Simulation summary

C11H21AuCl4N2 (space group Cmc2_1, orthorhombic) / r2SCAN+rVV10 / mean Bader atomic volume of nitrogen 10.5 Å³ / mean Bader atomic volume of hydrogen 6.7 Å³ / mean Bader atomic volume of gold 22.1 Å³ / mean Bader atomic volume of carbon 8.9 Å³ / mean Bader atomic volume of chlorine 30.5 Å³
hexagonal boron nitride / hybrid DFT (HSE06) / computed lowest direct bandgap 6.02 eV / computed E_g (with SOC) 5.52 eV [measured: band gap = 6.4 eV (hexagonal, approximate); BN (hexagonal layered, P63/mmc): smallest direct gap = 6.36 eV (film, 300 K, photocurrent excitation spectroscopy)]
NaAmO5C (space group P6_3/mmc, hexagonal) / r2SCAN shifted to the HSE06 gap / n_o(589 nm) 1.90 / refractive index for 589 nm light polarised parallel to the c-axis 2.01
yttrium manganese indium sulfide YMnInS3 (space group Pnma, orthorhombic) / r2SCAN+rVV10 / computed bandgap energy 1.47 eV
radium mercury niobium oxide Ra3HgNb2O9 (space group P-3m1, trigonal) / DFT (r2SCAN) / volume per atom 15.4 Å3/atom
potassium thallium indium bromide K2TlInBr4 (space group P2/m, monoclinic) / r2SCAN + spin-orbit coupling / energy separation of the spin-split valence bands 0.00 meV / spin-splitting coefficient α_VB 0.00 eV Å / conduction-band spin splitting 0.00 meV / coefficient α of the linear-in-k spin splitting in the conduction band 0.00 eV Å
Bi2Sr3Te2S4 (space group R-3m, rhombohedral) / hybrid DFT (HSE06) / computed lowest direct bandgap 1.56 eV / computed E_g (with SOC) 0.56 eV / computed minimum direct band gap with spin-orbit coupling 0.56 eV
NaGdMo2O8 (space group I-4) / DFT (r2SCAN) / in-plane (ab) electron effective mass 1.6 m_0 / effective mass of electrons along the crystallographic c axis 40 m_0